DFT results

bütschliite CaK2C2O6 by PBEsol+D3 => electron band mass 1.28 m_e
Na2CoSnO4 [C2/m], +2% biaxial strain in the (001) plane, other dimensions held by r2SCAN (remark: doubtful: the result may have an error that comes from the set-up or the analysis) => electron band mass 0.40 m_e
cadmium thiogallate (CdGa2S4) [Fd-3m] by AM05 => electron band mass 0.11 m_e; vs measured: CdGa2S4 (I-4): electron mass 0.21 m_e (single crystal, along c, 10 K, analysis of measured exciton spectra)
hexagonal diamond Si [P63/mmc], -0.5% biaxial strain in the (10-10) plane by PBE => electron band mass 0.28 m_e; vs measured: unstrained Si (phase not stated): electron mass 0.19 m_e (lowest value of the anisotropic mass)
lead metaniobate (PbNb2O6) [R3], +0.5% biaxial strain in the (0001) plane by PBEsol (remark: doubtful) => electron band mass 6.35 m_e
InGaAsP [Cm], -2% biaxial strain in the (010) plane by SCAN => electron band mass 0.07 m_e
Hf3Sn3N8 [Imm2] by PBEsol => electron band mass 0.24 m_e
germania (GeO2) [C2221] by r2SCAN => electron band mass 0.48 m_e
monoclinic tungsten(VI) oxide [P21/c], -2% uniaxial strain along [010] by PBEsol (remark: doubtful) => electron band mass 0.45 m_e; vs measured: unstrained WO3 (P21/c): electron mass 0.9 m_e (298 K, approximate value)
Mo4S3Se4Te [Cm], +0.8% uniaxial strain along [010] by r2SCAN+D3(BJ) => electron band mass 0.67 m_e
InGa5Al2N8 [I-4m2] by PBEsol => electron band mass 0.18 m_e
Ga2In3P5 [R3m] by PBEsol => electron band mass 0.07 m_e
monoclinic sodium carbonate, -0.75% biaxial strain in the (001) plane by PBEsol+D3(BJ) => electron band mass 0.62 m_e
Mo2W2Se7Te [Pm] by GFN1-xTB (tight binding) (remark: doubtful: it relaxed to a cell whose proportions differ from the given one's by over 8%) => electron band mass 0.69 m_e
MgCdZnS3 [P3m1], -1.2% biaxial strain in the (0001) plane by PBEsol => electron band mass 0.17 m_e
GaInS2 [P-6m2] by LDA => electron band mass 0.15 m_e
Zn5MgO6 [C222], +1.5% uniaxial strain along [001] by PBEsol => electron band mass 0.17 m_e
AlInN2 [Cm], +1.2% uniaxial strain along [010] by LAK => electron band mass 0.22 m_e
CdBaSbF [P4/nmm] by PBEsol (remark: doubtful: the gap is so narrow that the bands may be inverted) => electron band mass 0.19 m_e
PbZnNa2O4 [C2221] by PBEsol => electron band mass 0.28 m_e
NbTaK2O6 [P4mm], +1% biaxial strain in the (001) plane by r2SCAN (remark: doubtful) => electron band mass 0.44 m_e
Mo2W2S3Te5 [Pm] by LDA => electron band mass 0.67 m_e
GeHf5N8 [Pm] by PBEsol (remark: doubtful) => electron band mass 0.44 m_e
AlGa2YN4 [Pm] by LDA => electron band mass 0.22 m_e
CuNaH2S2 [Pccm], -0.5% biaxial strain in the (010) plane by PBE => electron band mass 0.34 m_e
SiGe [Pm], -0.8% uniaxial strain along [010] by PW91 (remark: doubtful: the gap is so narrow that the bands may be inverted) => electron band mass 0.39 m_e
Y2GeSiO7 [Cm], -1% uniaxial strain along [001] by WC => electron band mass 0.47 m_e
PbMg2GeO4 [Cm] by r2SCAN => electron band mass 0.47 m_e
Zn5CdS4Se2 [P3m1] by PBEsol+D3(BJ) => electron band mass 0.12 m_e
tin monoxide (SnO) [Cmc21], at 6 GPa by rev-vdW-DF2 => electron band mass 0.22 m_e
CaMgCd2Cl8 [P2/m] by PBE+D3(BJ) => electron band mass 0.46 m_e
Ti3SrBa2O9 [Cmmm] by PBE => electron band mass 0.57 m_e